Calculated properties

ordered HgS0.4Se0.4Te0.2 (R3m) by Stillinger-Weber (force field) -> bulk modulus B_0 54 GPa
LuCo2P2 (I4/mmm) by GGA-PBE -> magnetic moment per atom 0.0 μB per atom
wurtzite gallium arsenide (P63mc), [0001] axis strained uniaxially by +1.2% by MACE-MPA-0 (machine-learned potential) -> frequency of the lowest Γ-point optical mode (negative values denote imaginary frequencies) 63.00 cm^-1
CsCdI2Br (Pmmm) by GGA-PBEsol -> mean atomic volume 38 Å³/atom
vanadium pentoxide, 2D form, uniaxial strain ε_xx = +1.2%, x ∥ shortest lattice vector by GGA-PBE -> valence band maximum below the vacuum level 8.8 eV
WS2 (P63/mmc) by PBE+D3(BJ) -> frequency of the lowest Γ-point optical mode (negative values denote imaginary frequencies) 29.22 cm^-1, orientationally averaged electronic relative permittivity ε_r,∞ 11.63; vs lab value: WS2 (3R, R3m): electronic permittivity = 6.8 (along c, 77 K, derived from reflectance at 0.83 um, liquid-nitrogen temperature)
SnReS4 (P2/m), 4 GPa by r2SCAN+rVV10 -> longest Sn–neighbour distance in the first coordination sphere 2.572 angstrom, volume change -7.625 %
Pb3Cd2S3Se2 (R3m) by GGA-PBE -> mean atomic volume 26 Å³/atom
SrTi2GeO6 (P4/mmm), 2 GPa by GGA-PBEsol -> unit-cell parameter a 3.854 angstrom, unit-cell parameter c 7.697 angstrom, mass per unit volume 5.114 g cm⁻³, average nearest-neighbor distance ⟨d_NN⟩ 2.079 angstrom
HfSn3O6 (P4/mmm), 4 GPa by HSE06@PBE -> computed energy gap 2.8 eV
ordered Na0.5Li0.5BiO3 (R3), in the unit cell of NaLiNb2O6 by GGA-PBE -> computed energy gap 0.9 eV
Zr3Ga2 (P4/mbm) by PET-MAD-S 1.6 (machine-learned potential) -> mean atomic volume 20 Å³/atom; vs lab value: volume = 19.94 Å³/atom (diffraction)
fluorite-type lutetium dihydride (Fm-3m) by PET-OMAD-S (machine-learned potential) -> mean atomic volume 10 Å³/atom; vs lab value: volume = 10.62 Å³/atom (diffraction)
ordered In0.5Ga0.5Sb (Cm) by MACE-MPA-0 (machine-learned potential) -> bulk modulus B_0 44 GPa
Fe2NiCu (Cm) by EAM (force field) (remark: without LO-TO splitting) -> highest Γ-point phonon frequency 283 cm^-1
ordered Ga0.5Al1.5O3 (R-3), ordered R-3 structure with 50% unlike-atom pairs by PW91 (remark: doubtful: it includes the strain energy of another functional's geometry) -> formation energy per atom -2.7 eV per atom